ordered Rb0.5Li0.5TaO3 (Fm-3m), at 5 gigapascals by AM05 (remark: doubtful) → hole conductivity effective mass (directional harmonic mean) 1.445 mₑ
Ru2Ni (P63/mmc) by PBEsol → elastic constant C33 529.7 GPa, elastic constant C44 111.8 GPa, Poisson's ratio (Hill) 0.301, polycrystalline longitudinal sound velocity 6.459 km s⁻¹, S-wave velocity of the polycrystalline material 3.446 km s⁻¹, elastic-constant Debye temperature TD 493.8 K
Ti2CuAl (P4/mmm) by BLYP → D(E) averaged from about 0.2 eV below to about 0.2 eV above EF 1.133 states/eV per atom, mean Fermi velocity ⟨vF⟩ 2.978 10⁵ m/s
Ge3As4 (P-43m) by PET-OMat-S (machine-learned potential) → bulk elastic modulus 42 GPa
Hf3Nb2C5 (R-3m), (0001) in-plane biaxial strain of +2.4% by MACE-MPA-0 (machine-learned potential) → elastic strain energy 24.20 meV/atom, avg. in-plane stress (+ = tension) 12.98 GPa
ordered Sn0.25Si0.25Ge0.5 (R3m), (0001) in-plane biaxial strain of +1.6% by GFN1-xTB (tight binding) → average volume per atom 25.9 Å^3/atom
ordered ZnS0.5Te0.5 (P3m1), at 1.5 gigapascals by LDA (remark: doubtful: the gap is so narrow that the bands may be crossed or inverted) → calculated energy band gap 0.09 eV; vs lab value: ZnS0.5Te0.5 (alloy) at ambient pressure: band gap = 2.36 eV
Ru6BSi2 (P-62m) by PBE → D(E) averaged from about 0.2 eV below to about 0.2 eV above EF 0.818 states/eV per atom
AuPd3 (R-3m) by PBE → theoretical density 13.42 g cm⁻³, ⟨dNN⟩ 2.797 Å, cell length a 2.826 Å, c-axis lattice parameter 27.70 Å, average distance from the Pd site to its 12 nearest neighbors 2.820 Å
KNbO3 (Amm2), started as Pm by PBEsol (remark: doubtful) → calculated energy band gap 2.07 eV
CsSr2AsCl2 (P-6m2) by PBEsol (remark: without LO-TO splitting) → ω_max(Γ) 184 cm^-1
Hf3ZrMo8 (R3m) by PBEsol → D(E) averaged from about 0.4 eV below to about 0.4 eV above EF 0.593 states/eV per atom
AgTlS (Pnma) by r²SCAN+SOC → electron effective mass 0.34 mₑ
Li2Be2CTe (P4mm), at 15 gigapascals by r²SCAN+D3(BJ) → D(E) averaged from about 0.2 eV below to about 0.2 eV above EF 0.165 states/eV per atom
tetragonal BaTiO3 (P4mm), +1.5% biaxial strain in the (001) plane by HSE06 → calculated Eg^dir 3.624 eV; vs lab value: unstrained BaTiO3 (P4mm): smallest direct gap = 3.05 eV (298 K, optical absorption)
lead monoselenide (I4/mmm) by rVV10 → theoretical density 7.813 g cm⁻³, ⟨dNN⟩ 3.116 Å, cell length a 4.407 Å, c-axis lattice parameter 6.263 Å, average distance from the Pb site to its 3 nearest neighbors 3.116 Å; vs lab value: PbSe (cubic, Fm-3m): density = 8.15 g/cm³
RuTaO4 (Cmmm) by PBE → total magnetic moment per atom 0.16 μB/atom
ordered Cs0.5Rb0.5LuSe2 (P-1), P-1 site ordering by PBE+D3(BJ) (remark: doubtful: it includes the strain energy of another functional's geometry) → formation enthalpy -1.81 eV atom⁻¹
ordered MnS0.5Se0.5 (C2/m), under uniaxial strain of +0.8% in the [001] direction by LDA (remark: doubtful) → electron effective mass 0.80 mₑ
ordered YIn0.5Ga0.5O3 (P-6m2) by PBEsol → hole conductivity effective mass (directional harmonic mean) 1.156 mₑ
elemental antimony (Fm-3m) by SevenNet-0 (machine-learned potential) → average volume per atom 27.6 Å^3/atom; vs lab value: volume = 24.49 Å³/atom (diffraction)
Pt3Ag2Cu7 (P-4m2) by PET-OMat-S (machine-learned potential) → average volume per atom 13.8 Å^3/atom
ordered Ga0.5Al0.5 (R-3m), (10-10) in-plane biaxial strain of -3% by PBE → D(E) averaged from about 0.2 eV below to about 0.2 eV above EF 0.384 states/eV per atom, avg. in-plane stress (+ = tension) -1.490 GPa
FeCo2Ni4Cu (Pmm2) by MACE-MPA-0 (machine-learned potential) → bulk elastic modulus 192 GPa